Simulation summary

With r²SCAN, we obtain for LiMgP (Pnma) an electronic band gap at the r2SCAN level without SOC of 1.91 eV. Experiment gives LiMgP (cubic MgAgAs type (C1b, half-Heusler), F-43m) a band gap of 2.3 eV (powder, 300 K, UV-Vis diffuse reflectance).

With r2SCAN+U, we obtain for potassium chromium hafnium oxide (KCr2HfO8) (C2/m) a calculated energy gap of 0.07 eV.

Calculations on barium platinum silicide (BaPt2Si2) (Fddd) with r²SCAN yield a spectral width of the hyperbolic regime of 0.00 eV and an average interband contribution to Im(ε) in the 800–2500 nm range of 34.

With r²SCAN, we obtain for V6RhCu (Pm-3) a V 3d contribution to N(EF) in states per eV per V atom of 0.98, a Rh 4d contribution to N(EF) in states per eV per Rh atom of 0.19 and a Cu 3d contribution to N(EF) in states per eV per Cu atom of 0.27.

With r²SCAN, we obtain for niobium germanide (Nb3Ge2) (P4/mbm) a Nb 4d contribution to N(EF) in states per eV per Nb atom of 0.90, a Ge 4s contribution to N(EF) in states per eV per Ge atom of 0.009 and a Ge 4p contribution to N(EF) in states per eV per Ge atom of 0.11.

Calculations on CaPd2In2 (P4/nmm) with r²SCAN yield a nearest-neighbour Pd–In distance of 2.59 Å and a nearest-neighbour Ca–Pd distance of 3.36 Å.

Calculations on strontium lanthanum uranium arsenide (Sr3La2UAs6) (C2/m) with r2SCAN+rVV10 yield an energy separation between the two highest valence bands of 0.18 eV.

Calculations on francisite-type ErCu3O8Se2Cl with r2SCAN shifted to the HSE06 gap (remark: 4f levels left out) yield an absorption threshold for vertical transitions at α = 1 μm⁻¹ of 3.76 eV, a calculated offset of the absorption onset above the band gap of 0.42 eV, an absorption threshold for vertical transitions at α = 10 μm⁻¹ of 3.90 eV, a coefficient of direct absorption for 589 nm light of 0.00 per μm and a theoretical maximum power conversion efficiency of a 0.5 μm thick solar cell from direct absorption of 0.5 %.

Calculations on lithium copper aluminum sulfide (LiCuAl2S4) (I-4) with r²SCAN yield an energy above hull (E_hull) of 6 meV/atom, a cohesion energy of 4.28 eV atom⁻¹ and a ρ of 2.77 g/cm^3.

Calculations on Ba4Ag2Mn2O17As4 (P1) with r2SCAN+U yield an electron mass 13° off the a-axis of 5.8 mₑ and an electron effective mass at 14° from the b axis of 11 mₑ.

Calculations on CoLiP2O7 (P2_1) with r2SCAN+U yield a volume per atom of 11.6 Å3/atom.

With r2SCAN+rVV10, we obtain for AuRuTe4 (P2/m) an occupation n_5d per Au atom of 9.5, an Au 5d-band center vs. EF (occupied states) of -4.82 eV, an occupation n_4d per Ru atom of 7.5, a Ru 4d-band center vs. EF (occupied states) of -2.00 eV, an occupation n_5s per Te atom of 1.9 and a Te 5s-band center vs. EF (occupied states) of -11.48 eV.

With r²SCAN, we obtain for Ti6ON2 (P-31m) a Drude plasma energy ħΩ_p of 3.04 eV, a Fermi velocity vF (rms) of 2.61 ×10⁵ m/s, a figure of merit ρ0λ of 15.8 ×10⁻¹⁶ Ω m², a smallest intraband plasma frequency of 2.68 eV, a maximum plasma energy ħω_p of 3.64 eV and a ρ0λ along the best axis of 10.8 ×10⁻¹⁶ Ω m².

With r²SCAN, we obtain for GaSbO3 (Cc) a hole mass 22° off the c-axis of 2.4 mₑ, a hole mass mh at 12 degrees from [101] of 3.3 mₑ and a mh* (∥ b) of 3.5 mₑ.

With r2SCAN+rVV10, we obtain for cesium lithium magnesium chloride (CsLiMg2Cl6) (C2/c) a calculated energy gap of 5.49 eV.

Calculations on zirconium rhodium phosphide (ZrRhP) (Pnma) with r²SCAN yield a CIELAB lightness L* of 77, an a* of 3, a CIELAB b* of 2 and a CIE 1976 a,b chroma of 3.

With r²SCAN, we obtain for niobium copper aluminum silicide (Nb3CuAl3Si2) (P-62m) a mean Bader charge on niobium atoms of 0.71 e, a mean Bader charge on copper atoms of -2.66 e, a mean Bader charge on aluminum atoms of 1.63 e and a mean Bader charge on silicon atoms of -2.18 e.

With HSE, we obtain for rubidium aluminum tin silicide (Rb2Al2SnSi) (P4mm) a calculated band gap in the presence of spin-orbit coupling of 0.00 eV.

With r2SCAN+U, we obtain for FeTlBr2F (P4/mmm) an ab-plane hole mass of 0.51 mₑ and a hole effective mass along the c axis of 0.54 mₑ.

Calculations on the La-Ni-Al-Sn compound La2Ni3AlSn4 (P-4m2) with r²SCAN yield an absorption cross section per particle volume (C_abs/V) for a small sphere immersed in water, 400 to 700 nm of 15 μm²/μm³ and an absorption cross section per particle volume (C_abs/V) for a small sphere immersed in water, 700 to 1350 nm of 6.8 μm²/μm³.

Calculations on Sr3Si2P4 (C2/c) with HSE yield a calculated energy gap of 1.56 eV.

With r2SCAN+rVV10, we obtain for cesium sodium sulfide (CsNaS) (P4/nmm) a stiffness matrix element C11 of 44.5 GPa, a stiffness matrix element C12 of 10.2 GPa, a stiffness matrix element C13 of 19.3 GPa, a stiffness matrix element C33 of 36.2 GPa, a stiffness matrix element C44 of 10.8 GPa and a stiffness matrix element C66 of 18.2 GPa.

Calculations on the Hf-Ru-Ir compound HfRuIr2 (P4/mmm) with r²SCAN yield a CIELAB lightness L* of 80, an a* of 0.00, a CIELAB b* of 10 and a CIE 1976 a,b chroma of 10.

Calculations on the Ta-Rh-Pt compound TaRh2Pt3 (Fddd) with r²SCAN yield a mean Bader charge on tantalum atoms of 1.76 e, a mean Bader charge on rhodium atoms of -0.07 e and a mean Bader charge on platinum atoms of -0.54 e.